Computed values

| Formula | Space group | System | Method | Remark | Result | experiment |
|---|---|---|---|---|---|---|
| TiTaRu2Si4 | P2/m | - | PET-OMat-S (machine-learned potential) | without LO-TO splitting | ω_max(Γ) 420 cm-1 | - |
| YGa₂InN₄ | P2/m | - | DFT (PBEsol) | - | Debye temperature Θ_D from the average sound velocity 408.5 K | - |
| Zr₂CN | R-3m | - | SCAN | - | density of states within about 0.2 eV of the Fermi energy 0.242 states/eV per atom; Fermi velocity averaged over the Fermi surface 8.491 10⁵ m/s | - |
| GaBP₂ | P-6m2 | - | rev-vdW-DF2 | - | average electron effective mass 0.25 mₑ | - |
| PtIrGeSi | Pm | - | DFT (PBEsol) | - | heat of formation -0.62 eV/atom | - |
| Y₃AlO₆ | Cm | - | PET-OMAD-S (machine-learned potential) | - | cell volume per atom 13.9 Å3/atom | - |
| MgCO₃ (magnesium carbonate) | R-3c | on the lattice of MgSiO3 | hybrid DFT (HSE06) | - | calculated E_g (direct) 7.384 eV | - |
| δ-WN | P-6m2 | +2.4% biaxial strain in the (0001) plane | DFT (r2SCAN) | - | cell volume per atom 10.6 Å3/atom | unstrained WN (P-6m2): volume 10.23 Å³/atom (diffraction) |
| BaCaSn2O6 | P4/mmm | - | rigid-ion Morse (force field) | - | cell volume per atom 13.5 Å3/atom | - |
| WNbS2Se2 | P3m1 | -3% biaxial strain in the (0001) plane | PBE+D3(BJ) | - | cell volume per atom 18.3 Å3/atom | - |
| NaAgClBr | R3m | - | PET-OMat-S (machine-learned potential) | - | softest optical mode frequency at q = 0 (negative if unstable) 57.47 cm-1 | - |
| K₆IrCrF₁₂ | R-3m | at 4 GPa | DFT (PBE) | - | net spin moment 0.15 μB per atom | - |
| Be₃GaPBi₂ | P-6m2 | - | DFT (PBE) | - | density ρ 6.330 g/cc; mean distance to the closest neighbouring atom 2.399 Å; lattice parameter a 3.819 Å; unit-cell edge length c 11.34 Å; average of the 12 shortest interatomic distances from the Ga site 3.478 Å | - |
| ScYN₂ | P4/mmm | on the lattice of ScInN2 | DFT (PBEsol) | - | bulk modulus B_0 249 GPa | - |
| KBaHfNbO6 | F-43m | - | MACE-MPA-0 (machine-learned potential) | without LO-TO splitting | ω_max(Γ) 800 cm-1 | - |
| In₂GaAs₃ | P3m1 | +4.5% biaxial strain in the (0001) plane, other dimensions held | PET-OMat-S+D3(BJ) (machine-learned potential) | - | E_strain 40.95 meV atom⁻¹; mean in-plane stress (negative in compression) 4.907 GPa | - |
| Nb₃AsP₂ | Cm | Cm order with 50% unlike pairs | PET-MAD-S 1.6 (machine-learned potential) | - | configurational energy relative to the ordered Cm structure containing 25% unlike pairs 3.213 meV atom⁻¹ | - |
| PtIrSi₂ | Pmn2₁ | - | MACE-MPA-0 (machine-learned potential) | - | softest optical mode frequency at q = 0 (negative if unstable) 52.82 cm-1 | - |
| In2Al2As3P | P1 | - | DFT (PBE) | - | heat of formation -0.36 eV/atom | - |
| double perovskite Mn₂SbFeO₆ | - | - | PBE+U | - | cell volume per atom 11.2 Å3/atom | - |
| H₂CdO₂ | P-3m1 | - | SevenNet-0+D3(BJ) (machine-learned potential) | - | cell volume per atom 10.1 Å3/atom | H2CdO2 (Cm): volume 9.85 Å³/atom (diffraction) |
| Pb₂LaNbO₆ | Fm-3m | - | DFT (PBE) | - | average electron effective mass 0.28 mₑ | - |
| GaAl₂N₃ | P6₃mc | - | DFT (PBE) | doubtful: it includes the strain energy of another functional's geometry | configurational energy relative to the ordered P3m1 structure containing 33% unlike pairs 0.070 meV atom⁻¹ | - |
| SbGaP2 | P-4m2 | - | DFT (PBE) | - | density ρ 4.132 g/cc; mean distance to the closest neighbouring atom 2.485 Å; lattice parameter a 3.982 Å; unit-cell edge length c 6.423 Å; average of the 4 shortest interatomic distances from the Sb site 2.727 Å | - |